Computed values

With HSE06, we obtain for ZrHf3Se8 (C2/m, no. 12) (+2% biaxial strain in (100), no Poisson relaxation) a calculated bandgap energy of 1.22 eV.
Calculations on GdFePt (Imma) (-1.2% biaxial strain in the (001) plane) with PET-OMat-S (machine-learned potential) yield a total energy per atom referenced to zero strain of 3.102 meV/atom and an average in-plane normal stress (+ tensile, − compressive) of -2.376 GPa.
With PBE, we obtain for A15 GaMo3 (Pm-3n, no. 223) (+2% equibiaxial strain in (001)) a mass per unit volume of 9.421 g/cm3, an average nearest-neighbor distance of 2.565 angstrom, a shortest Ga–neighbor distance in the first coordination shell of 2.766 angstrom, a longest center-to-vertex distance in the Ga coordination polyhedron of 2.829 angstrom and a strain along the (001) plane normal of -1.142 %.
With r2SCAN, we obtain for Cr3LuSr2O8 (P4/mmm, no. 123) a largest on-site spin moment of 2.710 μ_B.
With r2SCAN, we obtain for CsCl-type ScMg (uniaxial strain ε = -1.6% along [110]) a near-Fermi-level density of states (DOS, window half-width ≈ 0.2 eV) of 1.070 states/eV per atom, a Fermi velocity averaged over the Fermi surface of 3.618 10⁵ m/s, a total energy per atom referenced to zero strain of 1.345 meV/atom and a uniaxial stress (+ tensile, − compressive) of -1.198 GPa.
With PBE, we obtain for T′-phase praseodymium cuprate (+1% biaxial strain in (001), no Poisson relaxation) an average nearest-neighbor distance of 2.205 angstrom, a shortest Cu–neighbor distance in the first coordination shell of 2.005 angstrom and a longest center-to-vertex distance in the Cu coordination polyhedron of 2.005 angstrom.
Calculations on BaAg2SnS4 (I222) (+1% biaxial strain in the (001) plane) with WC yield a hole effective mass (harmonic mean over directions) of 0.437 m₀.
Calculations on B1 magnesium oxide with LDA yield a V/N of 9.0 Å3/atom. In the lab, it shows a volume of 9.34 Å³/atom (296 K, diffraction).
Calculations on Co5Ge2Si3 (C2/m, no. 12) (+1.5% equibiaxial strain in (001)) with PBEsol yield a longest center-to-vertex distance in the Ge coordination polyhedron of 2.718 angstrom and a strain along the (001) plane normal of -1.702 %.
With LDA, we obtain for PbLi4Se2I2 (P4/mmm, no. 123) an electron effective mass of 0.27 m₀.
With SevenNet-l3i5 (machine-learned potential), we obtain for a free-standing 2D crystal of InOCl (indium oxychloride) (-1.2% equibiaxial in-plane strain) a lowest ω_opt(Γ) (< 0 if imaginary) of 66.85 cm⁻¹.
Calculations on Sn2NiAu (P-6m2, no. 187) with PBE yield a mass per unit volume of 10.04 g/cm3, an average nearest-neighbor distance of 2.642 angstrom, a unit-cell parameter a of 4.158 angstrom, a c-axis lattice parameter of 10.89 angstrom and an average nearest-neighbor distance at the 8-coordinate Ni site of 2.648 angstrom.
With BLYP+D3, we obtain for NaMg4LaP4 (P2/m) a V/N of 22.1 Å3/atom.
Calculations on a free-standing 2D crystal of CuO (cupric oxide) with PBE yield a work function Φ of 4.56 eV.
Calculations on Co8NbTi3 (R3m, no. 160) (-3% equibiaxial strain in (11-20)) with PBEsol yield a strain along the (11-20) plane normal of 2.316 %.
With MACE-MPA-0 (machine-learned potential), we obtain for ZrHfSe4 (I-4m2, no. 119) a lowest ω_opt(Γ) (< 0 if imaginary) of -46.54 cm⁻¹.
Calculations on Bi2Sc4SeTe8 (Cm) with PBE+D3(BJ) yield a hole effective mass (harmonic mean over directions) of 0.342 m₀.
With r2SCAN, we obtain for TiAlGeN (P-6m2, no. 187) (at 3 GPa) a calculated bandgap energy of 0.00 eV.
Calculations on CsMn2P2 (I4/mmm) (spins alternating (001) planes) with PBEsol yield a near-Fermi-level density of states (DOS, window half-width ≈ 0.4 eV) of 0.666 states/eV per atom, a largest on-site spin moment of 1.810 μ_B and an energy relative to the FM-initialized state of -4.70 meV per Mn atom. In experiments on CsMn2P2 (I4/mmm), the ordered moment is 2.94 μB (for Mn, at 3.5 K, by neutron diffraction, on a powder).
With PET-MAD-S 1.6 (machine-learned potential), we obtain for HgCd5Se5Te (Cm) a V/N of 30.0 Å3/atom.
With MACE-MPA-0 (machine-learned potential), we obtain for NbMo (Cmmm) a Hill shear modulus of 75.90 GPa, a Hill-averaged Young's modulus of 206.8 GPa, a Poisson's ratio (Hill) of 0.362, a longitudinal sound speed in the polycrystalline material of 6.135 km/s, an aggregate shear-wave velocity VS of 2.850 km/s and an elastic-constant Debye temperature TD of 373.3 K. In the lab, Nb0.5Mo0.5 (alloy, bcc, Im-3m) shows a Debye temperature of 380 K (calorimetric).
Calculations on Pt3HfSi4 (Pm, no. 6) with PET-MAD-S 1.6 (machine-learned potential) yield a V/N of 16.0 Å3/atom.
With LDA (VWN), we obtain for L12 Fe3Ga (Pm-3m) a net spin moment of 1.69 μ_B/atom.
Calculations on NiPtCoW (Pmmm, no. 47) (with the lattice vectors of FeCoPtNi) with PBEsol (remark: doubtful) yield a Fermi velocity averaged over the Fermi surface of 2.421 10⁵ m/s.